Computed values

Formula; Symmetry; observed; Method; Energy of formation [eV per atom]
Ba8In2P; C2/m; -; r²SCAN; -0.48
SrLaCuOsO6; P1; -; r2SCAN+U; -2.28
Y3ScRh8; R3m; -; r²SCAN; -0.76
V2FeO5; Cmcm; -; r2SCAN+U; -2.23
Sc2Fe3Si5; Ibam; -; r²SCAN; -0.53
Pt12Mn3Hf; P4/mmm; -; r²SCAN; -0.68
Np4LiO12; P-1; -; r²SCAN; -2.97
post-perovskite NaZnF3; Cmcm; NaZnF3 (Pnma): formation enthalpy = -1344 kJ/mol (powder, 298 K, solution calorimetry in nitric acid); r²SCAN; -2.76
AuAgBaGe2; I-4m2; -; r²SCAN; -0.45
SrRaSe2; R-3m; -; r2SCAN+rVV10; -2.30
WLa2N3; Immm; -; r²SCAN; -1.30
CaAg2InF8; P2/m; -; r²SCAN; -2.49
CuTi11P8; Pbam; -; r²SCAN; -1.21
NbScRa2O6; Fm-3m; -; r²SCAN; -3.33
NaKCsH3; P21/m; -; r²SCAN; -0.26
Cr2YHoO8; F222; -; r2SCAN+U; -2.81
Na3TbMo2O6; C2/m; -; r2SCAN+U; -2.35
MgSr3Ge2O8; P-3m1; -; r²SCAN; -2.69
ordered Hf0.75Ti0.25Zn2; P3m1; -; r²SCAN; -0.29
AuRhNi2; P4/mmm; -; r²SCAN; 0.07
Y3CaBa3Te8; R-3m; -; r2SCAN+rVV10; -1.85
Rb2TeF6; I4/m; -; r²SCAN; -2.56
PdAc3O6; P-1; -; r²SCAN; -2.86
Pt3AuSn6; R-3m; -; r²SCAN; -0.42